{"compound": "ErCo2Pb7", "space_group": "I4/mmm", "method": "PBE", "V/N [Å³/atom]": 25.6}
{"compound": "CuCo", "space_group": "P3̄m1", "method": "PET-OMat-S (machine-learned potential)", "V/N [Å³/atom]": 11.3}
{"compound": "MgZn3O4", "space_group": "P3m1", "system": "+0.5% biaxial strain in the (0001) plane", "method": "PBEsol", "V/N [Å³/atom]": 11.9}
{"compound": "ordered Si₂Ge₀.₅Sn₀.₅C", "space_group": "Pm", "system": "Pm atomic arrangement with 57% mixed pairs", "method": "PBEsol", "V/N [Å³/atom]": 16.4}
{"compound": "ordered Cd₀.₃₇₅Zn₀.₆₂₅", "space_group": "Pmm2", "system": "at a pressure of 6 GPa", "method": "LDA", "remark": "doubtful: it relaxed to a cell whose proportions differ from the given one's by over 8%", "V/N [Å³/atom]": 15.4}
{"compound": "ordered Sn₀.₁₂₅Si₀.₃₇₅Ge₀.₅", "space_group": "Pmm2", "system": "biaxial ε∥ = -1%, (001) plane", "method": "PBE", "V/N [Å³/atom]": 23.5}
{"compound": "GdMn₄Fe₂Sn₆", "space_group": "Cmm2", "method": "PBE+U", "V/N [Å³/atom]": 18.0}
{"compound": "marcasite iron disulfide", "method": "PBEsol", "V/N [Å³/atom]": 13.0, "expt.": "volume = 13.61 Å³/atom (diffraction)"}
{"compound": "GeSi2N4", "space_group": "Imma", "system": "-1.2% uniaxial strain along [100]", "method": "PBEsol", "V/N [Å³/atom]": 8.8}
{"compound": "ordered ZnSe₀.₂₅S₀.₇₅", "space_group": "P4̄3m", "method": "r2SCAN+rVV10", "V/N [Å³/atom]": 20.1}
{"compound": "YLuSi₂O₇", "space_group": "C2", "system": "biaxial ε∥ = -0.8%, (001) plane", "method": "PET-OMAD-S (machine-learned potential)", "V/N [Å³/atom]": 12.7}
{"compound": "C₃Si", "space_group": "P4̄m2", "system": "biaxial ε∥ = -2%, (001) plane", "method": "PET-OMAD-S (machine-learned potential)", "V/N [Å³/atom]": 7.7}
{"compound": "RuAgCuIn", "space_group": "Pmmm", "method": "PBEsol", "V/N [Å³/atom]": 15.3}
{"compound": "Au3AgIn", "space_group": "P3m1", "system": "-1% biaxial strain in the (0001) plane", "method": "LDA", "V/N [Å³/atom]": 19.1}
{"compound": "α2-Ti₃Ga", "system": "uniaxial [112̄0] strain of -1.5%", "method": "r2SCAN+rVV10", "V/N [Å³/atom]": 15.9, "expt.": "unstrained Ti3Ga (P63/mmc): volume = 16.54 Å³/atom (diffraction)"}
{"compound": "mercurous chloride", "space_group": "Fm3̄m", "method": "PBEsol+D3(BJ)", "V/N [Å³/atom]": 24.1, "expt.": "HgCl (I4/mmm): volume = 27.35 Å³/atom (diffraction)"}
{"compound": "MnPTe₃", "space_group": "C2/m", "method": "rev-vdW-DF2", "V/N [Å³/atom]": 26.2}
{"compound": "CsKFCl", "space_group": "P4/mmm", "method": "PBEsol", "V/N [Å³/atom]": 31.9}
{"compound": "Sr2MgMoO6", "space_group": "Fm-3m", "method": "PBE", "V/N [Å³/atom]": 12.6, "expt.": "Sr2MgMoO6 (P-1): volume = 12.27 Å³/atom (diffraction)"}
{"compound": "LiNbSe₃", "space_group": "R3̄c", "system": "at a pressure of 2 GPa", "method": "r²SCAN", "V/N [Å³/atom]": 22.0}
{"compound": "Hf₄VC₅", "space_group": "R3̄m", "method": "SevenNet-l3i5 (machine-learned potential)", "V/N [Å³/atom]": 11.8}
{"compound": "Zr₃BC₂", "space_group": "I4/mmm", "system": "at a pressure of 16 GPa", "method": "PBE", "V/N [Å³/atom]": 12.6}
{"compound": "silicon", "space_group": "C2/m", "system": "biaxial ε∥ = +0.8%, (001) plane", "method": "PET-OMat-S (machine-learned potential)", "V/N [Å³/atom]": 21.5, "expt.": "unstrained Si (Fd-3m): volume = 20.02 Å³/atom (298 K, diffraction)"}
{"compound": "HfZr3Mo2N6", "space_group": "P-3m1", "system": "+1% biaxial strain in the (11-20) plane", "method": "PBEsol", "V/N [Å³/atom]": 11.4}